crystal  symmetry  system  expt.  functional  remark  result
EuAg2Si2  I4/mmm  -  volume = 19.48 Å³/atom (diffraction)  PBEsol+U  -  volume 19 Å3/atom
AsBaCu2P  #107  on the lattice of BaRh2AsP  -  r2SCAN meta-GGA  -  ⟨d_NN⟩ 2.566 Å; average of the 4 shortest interatomic distances from the Cu site 2.393 Å
PtS2SeSn  #12  -  -  rVV10  -  hole effective mass (harmonic mean over directions) 1.010 m0; Voigt–Reuss–Hill shear modulus 11.41 GPa; isotropic Young's modulus in the Voigt–Reuss–Hill (VRH) scheme 30.53 GPa; Poisson's ratio ν_H in the Hill approximation 0.338
Al5In2Sb7  #160  -  -  GGA-PBEsol  doubtful  mean electronic dielectric constant ε_∞ 13.30; average lattice thermal conductivity at 300 K 11.73 W/m-K; 300 K lattice thermal conductivity (LTC) transverse to the c axis 13.41 W/m-K; κ_L along the c axis at 300 K 8.361 W/m-K; lattice thermal conductivity (κ_xx + κ_yy + κ_zz)/3 at 300 K with one isotope per element 11.86 W/m-K; directionally averaged long-wavelength refractive index 3.647
CdPRb  #187  -  -  HSE06 hybrid DFT  -  formation enthalpy -0.4 eV atom⁻¹
CaTe4Zn3  #6  -  -  r2SCAN meta-GGA  -  effective mass of electrons 0.13 m0
BeZnSi2Sb3P  P1  -  -  r2SCAN meta-GGA  -  volume 24 Å3/atom
GeO3Zn  #155  -  -  r2SCAN meta-GGA  without LO-TO splitting  highest optical phonon frequency at Γ 717 cm⁻¹
3R-MoSe2  #160  +0.75% uniaxial strain along [11-20]  MoSe2 (R3m): optical gap = 1.54 eV (nanostructure, 1 layer, photoluminescence)  B1WC  -  calculated energy gap 1.6 eV
CdHg3ZnSe5  Imm2  -  -  r2SCAN+SOC  -  volume 28 Å3/atom
BaCl4F4Sr3  #107  -  -  r2SCAN meta-GGA  -  calculated lowest direct band-gap energy E_dir 4.843 eV
CVZr  #11  -  -  r2SCAN+SOC  -  formation enthalpy -0.5 eV atom⁻¹
Al3As7B2Ga2  #160  -  -  PET-OMat-S (machine-learned potential)  without LO-TO splitting  highest optical phonon frequency at Γ 619 cm⁻¹
wolframite-type O4ScTa  #13  -  -  HSE06 hybrid DFT  -  calculated energy gap 5.8 eV
Pb3SSe2  C2/c  -  -  GGA-PBEsol  -  Voigt–Reuss–Hill shear modulus 30.68 GPa; isotropic Young's modulus in the Voigt–Reuss–Hill (VRH) scheme 77.69 GPa; Poisson's ratio ν_H in the Hill approximation 0.266; longitudinal sound speed in the polycrystalline material 3.433 km s⁻¹; transverse elastic wave velocity in the polycrystal 1.939 km s⁻¹
BaO3Sb  #148  on the lattice of BaBiO3  unstrained BaO3Sb (breathing-distorted cubic perovskite, Fm-3m): smallest direct gap = 2.54 eV (powder, 300 K, diffuse reflectance spectroscopy)  GW (G0W0@r2SCAN)  -  calculated energy gap 1.7 eV
MoNi10V  #2  -  -  r2SCAN meta-GGA  -  density of states within about 0.4 eV of the Fermi energy 1.024 states/eV per atom; maximum phonon frequency at Γ (simulation cell) 291.7 cm⁻¹; ΔH_mix relative to VNi5 (C2/m) and MoNi5 (C2/m) 0.518 meV per atom
PtSi3Sr  #107  -  -  mBEEF  -  density of states within about 0.2 eV of the Fermi energy 0.297 states/eV per atom
BiK2S4Y  #10  +1.5% uniaxial strain along [100]  -  HISS+SOC  -  volume 27 Å3/atom
B4BiPSb2  #160  -  -  GGA-PBEsol  -  calculated energy gap 0.2 eV
AsBiGaIn  #156  -  -  GGA-PBEsol  -  volume 30 Å3/atom
FLiO3Te  #12  -  -  SevenNet-l3i5+D3(BJ) (machine-learned potential)  doubtful: it relaxed to a cell whose proportions differ from the given one's by over 8%  Voigt–Reuss–Hill shear modulus 14.27 GPa; isotropic Young's modulus in the Voigt–Reuss–Hill (VRH) scheme 37.40 GPa; Poisson's ratio ν_H in the Hill approximation 0.311
Cd2MgSe2Te  #36  -  -  r2SCAN meta-GGA  -  crystallographic density D_x 4.940 g cm⁻³; ⟨d_NN⟩ 2.650 Å; length of lattice vector a 4.399 Å; lattice parameter b 22.84 Å; unit-cell parameter c 7.156 Å; average of the 4 shortest interatomic distances from the Cd site 2.740 Å
HW  #194  -1.5% biaxial strain in the (0001) plane  -  MACE-MPA-0 (machine-learned potential)  -  E_strain 4.820 meV per atom; mean in-plane stress σ_∥ (positive = tensile) -5.609 GPa